As measured, CdS (P63mc) has a volume of 25.12 Å³/atom (diffraction). PET-MAD-S 1.6 (machine-learned potential) predicts that wurtzite CdS (starting prototype: wurtzite) has a volume of 25.4 Å³/atom. r2SCAN gives trigonal Nb3VC3Si (space group P3m1) (-3% strain along [1-100], no Poisson relaxation) a density of states within about 0.4 eV of the Fermi level of 0.466 states/eV per atom, an energy relative to the unstrained cell of 14.34 meV/atom and a uniaxial stress, positive in tension of -13.03 GPa. PBE gives tetragonal MnSe (space group I-4m2) (-3.6% equibiaxial strain in (110), other strain components zero) a net magnetic moment of 0.00 μB/atom. Experimentally, NaInTe2 (I4/mcm) has a volume of 31.53 Å³/atom (diffraction). PBEsol predicts that tetragonal NaInTe2 (space group I4/mcm) has a volume of 30.1 Å³/atom. r2SCAN gives InBAs2 (space group P-4m2) (+4.5% biaxial strain in the (001) plane, other dimensions held) (remark: without LO-TO splitting) a highest zone-center phonon frequency of 540 cm-1. SevenNet-0+D3(BJ) (machine-learned potential) gives a sheet of YCl3 (remark: without LO-TO splitting) a highest zone-center phonon frequency of 243 cm-1. MACE-MPA-0 (machine-learned potential) predicts that trigonal HfNb2C2Si (space group P3m1) has a lowest optical phonon at the zone centre (negative if imaginary) of 91.59 cm⁻¹. PBE predicts that rhombohedral CuGaPCl (space group R3m) (+4.5% strain along [0001], no Poisson relaxation) has an energy relative to the unstrained cell of 11.30 meV/atom and a uniaxial stress, positive in tension of 3.862 GPa.